First-principles data

MnCo4Ni3 [P-4m2] / SevenNet-l3i5 (machine-learned potential) / shear modulus (VRH average) 93.98 GPa / aggregate Young's modulus Y (VRH) 238.2 GPa / single-crystal elastic constant C11 228.2 GPa / single-crystal elastic constant C12 132.6 GPa / single-crystal elastic constant C13 141.9 GPa / single-crystal elastic constant C33 249.2 GPa
ordered In0.5Ga0.5Se [No. 160], atomically thin sheet, 1L nanosheet / PBE+D3 (remark: doubtful) / electron affinity χ 4.26 eV
ordered W0.5Mo0.5Te2 [No. 187], neutral Te vacancy (next to 3 W), 24 atoms per supercell / GLLB-SC / theoretical maximum bandgap in the neighbourhood of the Fermi energy 0.219 eV / theoretical energy gap between occupied and unoccupied states 0.219 eV
gamma-TiCu, (001) surface plane, film thickness 5.8 Å / LDA (remark: doubtful: it includes the strain energy of another functional's geometry) / surface energy 3.33 J m⁻²
WMo2 [P-3m1] / PBEsol / atomic volume 15.5 Å^3/atom
W3Mo [Cmmm], (010) surface, 4.5 Å film / PET-OMat-S (machine-learned potential) / surface energy 2.93 J m⁻²
HfWN [P31m], C substituting for N (site 1 of 2), 11.1% C / WC / DOS within ~0.4 eV of EF 0.300 states/eV per atom
SRO (SrRuO3) [No. 63] / MACE-MPA-0 (machine-learned potential) / atomic volume 12.5 Å^3/atom; vs experimental value: SrRuO3 (Pnma): volume 12.08 Å³/atom (diffraction)
rhombohedral BTO / PBE / theoretical band gap Eg 2.62 eV; vs experimental value: BaTiO3 (P4mm): band gap 3.1 eV (single crystal)
beta-Y2Si2O7 [C2/m], neutral Si vacancy, 33-atom cell / HSE06@PBE / theoretical maximum bandgap in the neighbourhood of the Fermi energy 2.409 eV / theoretical energy gap between occupied and unoccupied states 2.064 eV / total magnetic moment per cell 2 μ_B / maximum spin magnetic moment on a single atom 0.595 μ_B
Mg2GeSiN4 [Pc] / LDA / a 5.049 angstrom / lattice parameter b 5.351 angstrom / c-axis lattice parameter 8.212 angstrom
Lu8Te [No. 189] / SevenNet-0 (machine-learned potential) / atomic volume 28.8 Å^3/atom; vs experimental value: volume 28.74 Å³/atom (diffraction)
Al3PAs2 [No. 44], substitutional Te impurity at the As site, sublattice concentration 1/10 / PET-MAD-S 1.6 (machine-learned potential) / energy of substitution 0.35 eV
SnCrO4 [No. 65] / MACE-MPA-0 (machine-learned potential) / atomic volume 11.3 Å^3/atom
ordered Mg0.5Cd0.5S [No. 156], (11-20) surface plane, film thickness 8.1 Å / LDA / surface energy 0.58 J m⁻²
NbW [No. 67], (010) surface plane, film thickness 9.1 Å / MACE-MPA-0 (machine-learned potential) / surface energy 2.67 J m⁻²
zinc silicon nitride (ZnSiN2) [No. 160], neutral Zn on the Si site, 28 atoms per supercell / PBEsol (remark: doubtful) / total magnetic moment per cell 0.211 μ_B / maximum spin magnetic moment on a single atom 0.057 μ_B
SnGe3S6Se2 [No. 166] / PBE / atomic volume 22.4 Å^3/atom
BiCuSeO [P4/nmm], (100) surface, 7.7 Å film / PET-OMAD-S (machine-learned potential) / surface energy 0.53 J m⁻²
In4Se3S [Pm-3m] / BLYP / theoretical band gap Eg 0.00 eV
ScZnAlO4 [No. 160], (11-20) surface plane, film thickness 8.0 Å / PBE / theoretical lowest direct band-gap energy E_dir 3.371 eV
copper(II) selenide (CuSe) [No. 59], atomically thin sheet, 2-layer stack / r2SCAN+rVV10 / theoretical band gap Eg 0.00 eV
palladium (Pd) / r²SCAN / DOS within ~0.2 eV of EF 2.004 states/eV per atom / mean Fermi velocity ⟨vF⟩ 3.013 10⁵ m/s
ordered Ga0.8Al0.2As [No. 160] / r²SCAN / a 4.009 angstrom / c-axis lattice parameter 49.08 angstrom